First-principles data

Task: estimate the vdW-DF-cx result for indium phosphide (under biaxial strain of -1.2% in the (110) plane).
Answer: volume 25.7 A^3/atom
Experiment gives unstrained InP (F-43m) a volume of 25.27 Å³/atom (diffraction).

Q: What does PET-OMat-S (machine-learned potential) give for Rh4SiAs (space group R-3m)?
A: The lowest ω_opt(Γ) (< 0 if imaginary) is 116.6 1/cm.

Task: estimate the r2SCAN+rVV10 result for SnCdS2 (space group P4/mmm).
Answer: volume 21.9 A^3/atom

Task: estimate the DFT-PBE result for Ti3Pt3GeSi2 (space group P-6).
Answer: volume 15.3 A^3/atom

Q: What does PBE+U give for SrCo2Ge2O7 (space group Pmn21)?
A: The cell length a is 13.45 angstrom, the lattice parameter b is 5.156 angstrom and the c lattice constant is 5.073 angstrom.

Task: estimate the GW (G0W0@PBEsol) result for Sc2BiO4I (space group P4/mmm).
Answer: computed electronic band gap 3.83 eV

Task: estimate the DFT-PBEsol result for chromium(III) fluoride (space group R-3c) (under biaxial strain of +1.2% in the (0001) plane).
Answer: net spin moment 0.75 Bohr magnetons per atom

Task: estimate the DFT-PBE result for GeSi5 (space group P3m1) (+1% biaxial strain in the (0001) plane).
Answer: volume 21.4 A^3/atom

Task: estimate the DFT-PBE result for ordered Sc0.5In0.5N (space group P4/mmm).
Answer: lowest ω_opt(Γ) (< 0 if imaginary) 148.0 1/cm

Q: What does DFT-r2SCAN give for ordered Sc0.75In0.25N (space group C2/m)?
A: The computed minimum direct energy gap is 1.110 eV.

Q: What does PET-OMat-S (machine-learned potential) give for PtNi4Zn5 (space group C2/m) (remark: without LO-TO splitting)?
A: The highest phonon wavenumber at q = 0 (without LO–TO splitting) is 238 1/cm.

Q: What does MACE-MPA-0 (machine-learned potential) give for CuAuSn8 (space group C222)?
A: The volume is 25.4 A^3/atom.

Task: estimate the SevenNet-0 (machine-learned potential) result for Sr2ScTaO6 (space group P4/mmm).
Answer: B_0 149 GPa

Task: estimate the DFT-PBEsol result for Sr2TiN2Br2 (space group I4/mmm) (at 10 GPa).
Answer: volume 17.0 A^3/atom

Task: estimate the DFT-PBE result for AgCu11Al4 (space group P-4m2) (+1% biaxial strain in the (001) plane).
Answer: volume 13.1 A^3/atom

Task: estimate the DFT-PBE result for Mg2ZrO4 (space group Fd-3m).
Answer: calculated density 4.105 g/cc, mean nearest-neighbour distance 2.026 angstrom, cell length a 8.705 angstrom and average distance from the Zr site to its 4 nearest neighbors 1.990 angstrom

Task: estimate the MACE-MPA-0+D3(BJ) (machine-learned potential) result for ordered Hg0.5Zn0.5Te (space group P3m1).
Answer: lowest ω_opt(Γ) (< 0 if imaginary) 30.13 1/cm

Task: estimate the DFT-PBEsol result for θ-Ga2Cu (space group P4/mmm).
Answer: heat of formation 0.01 eV/atom

Task: estimate the DFT-PBEsol result for ScAg2 (space group I4/mmm).
Answer: heat of formation -0.33 eV/atom

Task: estimate the DFT-PBEsol result for Co2Pd2Ni (space group R3m).
Answer: cell length a 2.604 angstrom, c lattice constant 31.31 angstrom, calculated density 10.55 g/cc and mean nearest-neighbour distance 2.495 angstrom

Q: What does GW (G0W0@PBE) give for ordered Ga0.75Al0.25P (space group Amm2)?
A: The computed minimum direct energy gap is 2.155 eV.

Task: estimate the DFT-r2SCAN result for TiSi3O8 (space group C2/m).
Answer: average distance from the Ti site to its 6 nearest neighbors 1.926 angstrom

Q: What does DFT-r2SCAN give for ordered Hf0.4Zr0.6O2 (space group I4/mmm) (under biaxial strain of +1% in the (001) plane)?
A: The computed electronic band gap is 3.75 eV.

Task: estimate the DFT-r2SCAN result for BaCaSn2O6 (space group P4/mmm).
Answer: computed minimum direct energy gap 2.833 eV

Task: estimate the DFT-PBE result for LiHgC12 (space group P6/mmm).
Answer: cell length a 4.297 angstrom, calculated density 3.011 g/cc and mean nearest-neighbour distance 1.705 angstrom

Q: What does MACE-MPA-0 (machine-learned potential) give for Bi2MnAlO6 (space group I4/m) (remark: without LO-TO splitting)?
A: The highest phonon wavenumber at q = 0 (without LO–TO splitting) is 648 1/cm.

Q: What does DFT-r2SCAN give for Ga2AlP2Sb (space group P3m1)?
A: The computed electronic band gap is 0.25 eV.

Q: What does DFT (LDA) give for W2V3C5 (space group I-4m2) (on the lattice of W2Si3C5)?
A: The computed electronic band gap is 0.00 eV.

Task: estimate the DFT-HSE06 result for Ca2TiSnO6 (space group P4/mmm).
Answer: computed minimum direct energy gap 3.988 eV

Task: estimate the DFT (LDA) result for BiVS4 (space group P2/m) (under biaxial strain of +1% in the (100) plane) (remark: doubtful).
Answer: maximum local spin moment 0.001 μ_B

Q: What does SevenNet-l3i5 (machine-learned potential) give for a 2D slab of ordered SnS0.5Se0.5 (remark: without LO-TO splitting)?
A: The highest phonon wavenumber at q = 0 (without LO–TO splitting) is 227 1/cm.

Task: estimate the DFT-PBEsol result for PbCdSe2 (space group Cm) (with the lattice vectors of PbCdS2).
Answer: mean nearest-neighbour distance 2.635 angstrom and average Se-site bond length (first coordination sphere) 2.684 angstrom